First-principles data

DFT (r2SCAN) gives olivine-type calcium orthogermanate a density of 3.56 g/cm³, an energy above competing phases of -34 meV/atom and a cohesive energy of 5.58 eV/atom. Experiment gives it a density of 3.53 g/cm³ (γ, olivine type).
r2SCAN+rVV10 predicts that Ni8Mn14Si7 [#225] (remark: the magnetic order is undecided) has a largest atomic moment of 3.92 μB, a magnetisation of 1.60 T and a size of the spin polarisation at Fermi level of 2 %.
DFT (r2SCAN) gives IrZrP [#62] a formation energy of -1.26 eV/atom.
DFT-PBE gives Mn2Hf [#227] a volume of 14.2 Å³/atom. In the lab, Mn2Hf (P63/mmc) shows a volume of 14.79 Å³/atom (diffraction).
DFT-PBE predicts that dimolybdenum carbide [#58] has a shear modulus of 153 GPa and a Young's modulus of 391 GPa. In experiments on Mo2C (Pbcn), the shear modulus is 139 GPa (ultrasonic pulse-echo). In experiments on Mo2C (phase not stated), the Young's modulus is 533 GPa (ceramic, 298 K).
DFT (r2SCAN) predicts that CuMgMn3Ti3O12 [P1] has a volume of 10.3 Å³/atom.
DFT (r2SCAN) gives Fe2Na2OSe2 [#139] a density of 4.51 g/cm³, an energy above competing phases of 56 meV/atom and a cohesive energy of 3.82 eV/atom.
r2SCAN+rVV10 gives ZnMn2Ca3P4 [#156] a density of 3.29 g/cm³ and a cohesive energy of 3.94 eV/atom.
DFT (r2SCAN) predicts that Zn8Fe4Y [#139] has a magnetic moment of 0.00 μB/atom.
hybrid DFT (HSE06) predicts that MoCrAl2O6 [#146] has a formation energy of -2.51 eV/atom.
DFT (r2SCAN) gives AgKH2 [#140] a computed band gap of 0.67 eV.
DFT (r2SCAN) predicts that ZrBe4N4 [#10] has a density of 3.84 g/cm³ and a cohesive energy of 5.66 eV/atom.